Calculated properties

compound, space group, case, theory, remark, result, observed
rhombohedral ZrTi3Fe2Al6, #160, -, PET-OMat-S (machine-learned potential), -, atomic volume 15.5 Å³ per atom, -
orthorhombic Hf3GeO8, #47, -, PBEsol, -, lowest zone-centre optic mode frequency (negative when imaginary) 55.12 cm⁻¹, -
orthorhombic CaAgZn2Al, #44, -, r2SCAN, -, atomic volume 19.6 Å³ per atom, -
monoclinic magnesium tungsten oxide, #14, -, BLYP+U, -, computed minimum direct band gap 5.223 eV, "MgWO4 (wolframite, P2/c): band gap = 4.06 eV (direct, optical absorption)"
gamma-cesium lead triiodide, -, -2.4% uniaxial deformation along [100], r2SCAN, -, atomic volume 46.2 Å³ per atom, "unstrained CsPbI3 (Pnma): volume = 44.39 Å³/atom (293 K, diffraction)"
wurtzite zinc telluride, -, +0.75% biaxial strain parallel to (10-10), optB88-vdW, -, elastic strain energy 1.215 meV per atom; half-trace of the in-plane stress tensor (compression negative) 0.595 GPa, -
monoclinic LiS2, #14, -, PBEsol, without LO-TO splitting, highest phonon wavenumber at q = 0 (without LO–TO splitting) 585 cm⁻¹, -
hexagonal BaPdIn, #187, -, HSE06, -, C44 11.14 GPa, -
Mn2Ge, P63/mmc, +4.5% shear strain between [0001] and [11-20], r2SCAN+rVV10, -, magnetic moment 2.12 μB per atom, -
orthorhombic BePb4S5, #71, -, HSE06, -, computed minimum direct band gap 1.063 eV, -
trigonal ZrPtSe2Te2, #156, +0.75% uniaxial deformation along [11-20], r2SCAN+D3(BJ), without LO-TO splitting, highest phonon wavenumber at q = 0 (without LO–TO splitting) 241 cm⁻¹, -
rhombohedral TiCrC2, #160, -, r2SCAN+rVV10, -, atomic volume 9.2 Å³ per atom, -
tetragonal CaMnRhP2, #119, -, LDA, -, formation energy from the elements -1.00 eV per atom, -
rhombohedral Ag6TeSe6, #166, -, PBEsol, without LO-TO splitting, highest phonon wavenumber at q = 0 (without LO–TO splitting) 208 cm⁻¹, -
cubic strontium indate, #227, -, PBEsol, -, lowest zone-centre optic mode frequency (negative when imaginary) 93.93 cm⁻¹; average lattice thermal conductivity at 300 K 9.611 W/(m·K); directionally averaged lattice thermal conductivity at 300 K without isotope scattering 9.622 W/(m·K), -
hexagonal Zr4GeC2As, #187, -, r2SCAN, -, DOS within ~0.2 eV of EF 0.355 states/eV per atom, -
monoclinic Cu4Ag, #12, -, BEEF-vdW, -, atomic volume 13.6 Å³ per atom, -
tetragonal CsInTe2, #119, -, vdW-DF3-opt1, without LO-TO splitting, highest phonon wavenumber at q = 0 (without LO–TO splitting) 182 cm⁻¹, -
tetragonal MgSc2InN, #123, -, MACE-MPA-0 (machine-learned potential), without LO-TO splitting, highest phonon wavenumber at q = 0 (without LO–TO splitting) 301 cm⁻¹, -
orthorhombic MgZnSi2O6, #23, -, PBEsol, -, static dielectric constant κ 5.2, -
rhombohedral RuNi, #166, -, optB86b-vdW, -, atomic volume 12.2 Å³ per atom, -
MoGaAs, P4/nmm, -, r2SCAN+SOC, -, DOS within ~0.2 eV of EF 0.107 states/eV per atom, -
rock-salt CsF, Fm-3m, -, r2SCAN+SOC, -, conduction-band effective mass 0.42 m_0, -
orthorhombic AgCoIn2Bi2, #22, -, PBEsol, -, formation energy from the elements 0.13 eV per atom, -
Al4S4TeSe, Cm, -4.5% biaxial strain in the (100) plane, HSEsol, -, computed minimum direct band gap 1.550 eV, -
LiIrSSe, R3m, -, vdW-DF2, -, hole effective mass (harmonic mean over directions) 1.212 m_0, -
TaRuNiCu, P-1, -, HSE12s, -, computed VBM–CBM gap 0.00 eV, -
trigonal CsCdGaCl6, #149, -, MS-B86bl, doubtful, hole effective mass (harmonic mean over directions) 4.314 m_0, -
Ca2Mg2Au4AlGa, C222, "-4.5% biaxial strain in the (010) plane, other dimensions held", SCAN, doubtful, DOS within ~0.2 eV of EF 0.389 states/eV per atom, -
rhombohedral RaSrF2, #166, -, r2SCAN, without LO-TO splitting, highest phonon wavenumber at q = 0 (without LO–TO splitting) 281 cm⁻¹, -
MgBeHg2S4, I-42m, -, PET-OMAD-S (machine-learned potential), -, lowest zone-centre optic mode frequency (negative when imaginary) 39.82 cm⁻¹, -
monoclinic Sr2CaPbTe4, #10, -, PBEsol, -, lowest zone-centre optic mode frequency (negative when imaginary) 39.40 cm⁻¹; average ε∞ 8.154; isotropically averaged refractive index n(λ → ∞) 2.856, -